First-principles data

crystal & symmetry & case & method & remark & result & experimental value \\
\hline
UAsTe & I4/mmm & - & r²SCAN & the magnetic order is undecided & net magnetization 0.80 μ_B/atom & saturation moment per atom 0.43 μB (magnetization) \\
NbMo (B2) with the Mo-richness parameter set to 0.5 & - & - & our DFT code (PBE, five facets) & - & average surface energy 2.46 J/m2; spread of work function values 387 meV; mean surface stress 1.67 N/m & - \\
BaFeO3 (barium iron oxide) & R3m & - & r2SCAN+U & - & E_f -2.21 eV atom⁻¹ & - \\
HT-clinoenstatite magnesium metasilicate & - & - & r²SCAN & - & volume 10.8 Å³/atom & MgSiO3 (Pbca): volume 10.41 Å³/atom (diffraction) \\
KTh2N3 (potassium thorium nitride) & P-3m1 & (0001) surface plane & r2SCAN+rVV10 & - & work function φ 1.58 eV & - \\
UO3 (uranium trioxide) & Pm-3m & (100) surface plane, another cut & r2SCAN+rVV10 & may be polar & surface energy 1.88 J/m2 & - \\
Ir-Ti-Sn compound Ir2TiSn & Fm-3m & - & r²SCAN & - & mass per unit volume 14.20 g cm⁻³; cohesive energy per atom 6.00 eV atom⁻¹; total density of states (TDOS) at EF 0.409 per eV per atom & - \\
NiPd2As2 & Ibam & - & r²SCAN & - & net magnetization 0.00 μ_B/atom & - \\
Na2SnCl6 (sodium hexachlorostannate) & R-3 & - & r2SCAN+rVV10 & - & E_f -1.66 eV atom⁻¹ & - \\
La-Au compound LaAu & Fm-3m & - & GGA-PBE & - & mass per unit volume 9.13 g cm⁻³; decomposition energy (negative if stable) 127 meV atom⁻¹; cohesive energy per atom 4.34 eV atom⁻¹; total density of states (TDOS) at EF 1.62 per eV per atom & - \\
ZrSb2 & Pnma & (101) surface & RPBE & - & adsorption energy of atomic hydrogen at the GGA-RPBE level -0.49 eV; adsorption energy of CH3 calculated with the RPBE functional 0.40 eV; ΔE_H* − ΔE_CH3* from RPBE -0.89 eV & - \\
Sc-Cu-Al compound Sc6Cu16Al7 & Fm-3m & H_i center & r²SCAN & - & H binding energy (one added atom) 1.11 eV; relaxation volume of one H interstitial -3.2 Å3; change in total magnetic moment of the cell on adding one H atom -1.12 μ_B & - \\
La-Ir compound LaIr & Fm-3m & - & GGA-PBE & - & theoretical VBM–CBM gap 0.00 eV & - \\
KI & Cmcm & - & r2SCAN+rVV10 & - & net magnetization 0.00 μ_B/atom & - \\
NiPdO4 & P21/c & - & r2SCAN+rVV10 & - & volume 9.8 Å³/atom & - \\
WSiAs & C2/m & - & r2SCAN+rVV10 & - & mass per unit volume 9.89 g cm⁻³; cohesive energy per atom 5.52 eV atom⁻¹; total density of states (TDOS) at EF 0.134 per eV per atom & - \\
zabuyelite (Li2CO3) & C2/c & - & r²SCAN & - & average surface energy of the equilibrium crystal shape 0.41 J/m2; area fraction of the dominant facet family in the Wulff shape 45 %; flatness of the minimum-surface-energy crystal shape 1.98; elongation of the Wulff polyhedron 1.26; Wulff shape sphericity Ψ 0.78; formation energy of a 5 nm nanoparticle -1.986 eV atom⁻¹ & - \\
crystal of GaSb grown at anion share 0.6 and a temperature of 700 °C, with zinc doping of 10^19.05 per cm³ & - & - & VASP (PBEsol) & - & log10 hole carrier concentration (cm-3) 19.54; acceptor energy level 0.0105 eV; log₁₀(compensating charge density/cm⁻³) 14.86; supersaturation Δμ -0.774 eV & - \\
SiEt3(OMe), 120 °C & - & - & B3LYP-D3(BJ) & - & energy at the saddle point on the oxide surface 0.97 eV; ΔE of reaction on oxide -0.34 eV & - \\
CsLiO (cesium lithium oxide) & P4/nmm & - & DD-r2SCANH with spin-orbit coupling & - & theoretical VBM–CBM gap 4.99 eV & - \\
Eu2O2I & P-3m1 & - & r²SCAN & the magnetic order is undecided & net magnetization 2.60 μ_B/atom & - \\
As2O3 & Cmc21 & - & r²SCAN & - & net magnetization 0.00 μ_B/atom & - \\
BiCl3 (bismuth chloride) & P-3 & - & an optimally tuned hybrid (PBE-based) & - & tuned short-range Fock exchange fraction α 35.2 %; Wannier spread Ω of the orbital used for tuning 1.57 Å² & - \\
alpha-germanium selenide & - & - & rev-vdW-DF2 & - & E_f -0.22 eV atom⁻¹ & formation enthalpy -50.3 kJ/mol (298.15 K, fluorine combustion calorimetry) \\